{"compound": "CdTeMoO6", "space_group": "P-421m", "system": "two-dimensional (2D) nanosheet, 1 layer", "method": "optB88-vdW", "ionization energy [eV]": 8.3}
{"compound": "1T-PtSe2", "space_group": "P-3m1", "system": "two-dimensional (2D) nanosheet, 2 layers", "method": "LDA", "ionization energy [eV]": 5.1}
{"compound": "MoWSTe3", "space_group": "Pmc21", "system": "two-dimensional (2D) nanosheet, 2 layers", "method": "vdW-DF-C09", "remark": "doubtful", "ionization energy [eV]": 4.4}
{"compound": "ferroelectric NbLiO3", "space_group": "R3c", "system": "(11-20) face, 7.7 Å film", "method": "r2SCAN", "ionization energy [eV]": 7.5}
{"compound": "rhombohedral Sb", "space_group": "R-3m", "system": "(0001) face, 3.7 Å film", "method": "PBEsol", "ionization energy [eV]": 5.1}
{"compound": "GaSb-I", "system": "(110) face, 8.8 Å film", "method": "HSE06", "ionization energy [eV]": 4.9, "lab value": "ionisation energy = 4.91 eV ((110) face)"}
{"compound": "CdI2-type H2ZnO2", "system": "two-dimensional (2D) nanosheet, 3 layers", "method": "revPBE+D3(BJ)", "ionization energy [eV]": 3.5}
{"compound": "Bi3SbS2Te4", "space_group": "Cm", "system": "two-dimensional (2D) nanosheet, 2 layers", "method": "r2SCAN+D3(BJ)", "remark": "doubtful", "ionization energy [eV]": 5.0}
{"compound": "ordered Li2S0.5Se0.5", "space_group": "R-3m", "system": "(11-20) face, 8.3 Å film", "method": "PBE+D4", "ionization energy [eV]": 5.3}
{"compound": "CdSb2", "space_group": "Pna21", "system": "(100) face, 11.3 Å film", "method": "PBE+D3(BJ)", "ionization energy [eV]": 4.3}
{"compound": "Pb3GeSe4", "system": "sheet", "method": "r2SCAN", "remark": "doubtful", "ionization energy [eV]": 4.4}
{"compound": "AuRbO", "space_group": "I4/mmm", "system": "(110) face, 7.0 Å film", "method": "PBEsol", "ionization energy [eV]": 3.3}
{"compound": "MgCd5S5Se", "space_group": "P31m", "system": "(10-10) face, 18.6 Å film", "method": "PBEsol", "ionization energy [eV]": 6.1}
{"compound": "GeBiSbTe4", "space_group": "R3m", "system": "sheet, 1 layer", "method": "SCAN", "remark": "doubtful", "ionization energy [eV]": 4.8}
{"compound": "A-type Sc2O3", "system": "(0001) face, 5.6 Å film", "method": "PBEsol", "ionization energy [eV]": 7.1}
{"compound": "MoSeTe", "space_group": "P-3m1", "system": "sheet, 1 layer", "method": "rVV10", "remark": "doubtful", "ionization energy [eV]": 4.9}